PET-MAD-S 1.6 (machine-learned potential) predicts that Pb3GeSn2 in P3m1 has a shear modulus (Hill average) of 15.52 GPa, a Young's modulus (Hill average) of 41.09 GPa, an elastic constant C11 of 62.22 GPa, an elastic constant C12 of 28.84 GPa, an elastic constant C13 of 25.13 GPa and an elastic constant C33 of 66.49 GPa.
PBE gives monoclinic ordered Zr0.25Ti0.75N in C2/m (+3% equibiaxial strain in (010)) a lattice constant a of 10.48 Å, a lattice constant b of 3.017 Å, a lattice constant c of 5.503 Å, a density of 5.636 g/cm³, a mean distance to the nearest neighbour of 2.139 Å and a shortest distance from Ti to its first shell of neighbours of 2.112 Å.
LDA gives theta-Al2Cu a density of states within about 0.2 eV of the Fermi level of 0.327 states/eV per atom and an energy relative to the C2/m structure of -102.5 meV/atom.
rigid-ion Morse (force field) predicts that tetragonal Sr2ZrSnO6 in P4/m (-0.5% equibiaxial strain in (110)) has an energy relative to the unstrained cell of 0.827 meV/atom and a mean in-plane stress, positive in tension of -1.948 GPa.
r2SCAN predicts that orthorhombic ZrSi3O8 in Fmm2 (-1.5% equibiaxial strain in (100)) (remark: doubtful) has a hole mass (harmonic mean over directions) of 2.119 m_e.
SCAN predicts that CuAl in R-3m has a density of states within about 0.2 eV of the Fermi level of 0.331 states/eV per atom and a mean Fermi velocity of 8.963 10⁵ m/s.
PBE gives orthorhombic ordered SnZr0.5Ti0.5O3 in Pmm2 (remark: doubtful) a hole mass (harmonic mean over directions) of 0.550 m_e.
HSE06@PBE predicts that Ga2S2Te in I41md has a theoretical smallest direct gap of 3.029 eV.
PBEsol predicts that CuAuSn8 in C222 has a lowest optical phonon at the zone centre (negative if imaginary) of 33.39 cm⁻¹.
PBE gives AgZnH3 in Pm-3m a theoretical band gap of 0.0 eV.
HSE06 predicts that a 2D sheet of ordered AlSe0.5S0.5 (biaxial in-plane strain ε = +1.5%) has a theoretical band gap of 2.7 eV.
r2SCAN+rVV10 predicts that tetragonal LaAuAl3 in I4mm (at p = 3 GPa) has a volume of 20 Å³ per atom.
PBE gives tetragonal Mn2AuZn in P4/mmm (uniaxially strained by +2.25% along [110]) (remark: not the ground state) a net magnetic moment of 1.9 μB per atom.
PBEsol gives FeB-type YPt (uniaxially strained by -1.2% along [001]) a density of states within about 0.2 eV of the Fermi level of 0.564 states/eV per atom, an energy relative to the unstrained cell of 1.106 meV/atom and a uniaxial stress, positive in tension of -1.240 GPa.
MACE-MPA-0 (machine-learned potential) predicts that orthorhombic Hf2Ti2TaN5 in Imm2 (remark: without LO-TO splitting) has a highest zone-center phonon frequency of 524 cm⁻¹.
r2SCAN+D3(BJ) predicts that CuSn3O4 in Pmm2 has a density of 5.948 g/cm³, a mean distance to the nearest neighbour of 2.050 Å, a lattice constant a of 3.892 Å, a lattice constant b of 7.338 Å, a lattice constant c of 4.728 Å and a mean distance from the Cu site to its 4 nearest neighbours of 1.936 Å.
PET-OMAD-S+D3(BJ) (machine-learned potential) gives tetragonal Ba2TiSnO6 in P4/mmm (uniaxially strained by +3% along [100]) an energy relative to the unstrained cell of 9.367 meV/atom and a uniaxial stress, positive in tension of 7.578 GPa.
PBE gives hexagonal ordered Ir2Si0.5Ge0.5 in P-6m2 a density of states within about 0.2 eV of the Fermi level of 0.487 states/eV per atom.
rev-vdW-DF2 predicts that monoclinic ordered ZrS0.5Se0.25Te1.25 in Pm (with the lattice vectors of Mo4S2SeTe5) (remark: doubtful) has a density of states within about 0.4 eV of the Fermi level of 0.840 states/eV per atom.
PBE gives rhombohedral InB3N2As2 in R3m a density of states within about 0.2 eV of the Fermi level of 0.085 states/eV per atom.
PET-OMat-S (machine-learned potential) predicts that cubic MoIrSi in F-43m (remark: without LO-TO splitting) has a highest zone-center phonon frequency of 290 cm⁻¹.
revPBE gives tetragonal HfTaC2 in P4/mmm a density of states within about 0.2 eV of the Fermi level of 0.271 states/eV per atom.
PBEsol gives trigonal ScLuO3 in P-3m1 a static dielectric constant of 25.
HSE06 predicts that maldonite (Au2Bi) has a theoretical band gap of 0.0 eV. When it is measured, the band gap is 0 eV (a metal, no gap).